Task: estimate the DFT (r2SCAN) result for Mg2Sn2AsP3 in C2.
Answer: magnetic moment 0.00 μ_B/atom

Q: What does DFT (r2SCAN) give for dititanium carbide (Ti2C) in Fd-3m?
A: The magnetic moment is 0.00 μ_B/atom.

Task: estimate the r²SCAN+U result for Sr2FeAlO6 in P4/mmm.
Answer: magnetic moment 0.41 μ_B/atom

Task: estimate the DFT (r2SCAN) result for the (310) face of PbCu2Se2S in Cmc21.
Answer: vacuum work function 4.96 eV

Q: What does DFT (r2SCAN) give for C15 TiCo2 in Fd-3m?
A: The highest magnetic moment on any atom is 1.54 μ_B, the net magnetization is 0.641 T and the magnitude of the spin polarization at the Fermi level is 18 %.

Q: What does DFT (r2SCAN) give for the (20-21) surface of YCo3Ni2 in P6/mmm?
A: The surface formation energy is 2.06 J m⁻².

Measurements on Mg2PN3 (Cmc21) find a band gap of 5.0 eV (powder, diffuse reflectance).
Task: estimate the DFT (r2SCAN) result for wurtzite-derived Mg2PN3.
Answer: calculated band gap 4.30 eV

Q: What does AFQMC on cohesion (against r²SCAN+rVV10) give for defect chalcopyrite HgGa2S4 in I-4?
A: The AFQMC correction to E_coh is -0.06 eV per atom.

In the lab, Na2C2O4 (P21/c) shows a volume of 11.92 Å³/atom (295 K, diffraction).
Task: estimate the DFT (r2SCAN) result for Na2C2O4 in P21/c.
Answer: V/N 11.6 Å3/atom

Q: What does the RPA on the bulk modulus (on r²SCAN's orbitals) give for GaAl3N4 in Pm?
A: The random phase approximation (RPA) bulk modulus B is 203 GPa.

Q: What does DFT (r2SCAN) give for PKU-5 (Al4B6O15)?
A: The calculated band gap is 6.59 eV.

Q: What does DFT (r2SCAN) give for the (010) surface of NiOsO4 in Cmmm?
A: The vacuum work function is 6.01 eV.

Task: estimate the DFT (r2SCAN) result for the (100) face of SrWN3 in P21/c.
Answer: surface formation energy 0.78 J m⁻²

Q: What does diffusion Monte Carlo on cohesion (with LDA's fixed nodes, against r²SCAN+rVV10) give for NaZnAs in P4/nmm?
A: The DMC correction to the cohesive energy is -0.24 eV per atom.

Task: estimate the DFT (r2SCAN) result for Cs3OCl in Pm-3m.
Answer: magnetic moment 0.00 μ_B/atom

Experimentally, In3AlP4 (alloy, P63mc) has a band gap of 2.05 eV (nanostructure, 300 K, cathodoluminescence).
Task: estimate the GLLB-SC result for In3AlP4 in P-43m.
Answer: calculated E_g (GLLB-SC) 2.31 eV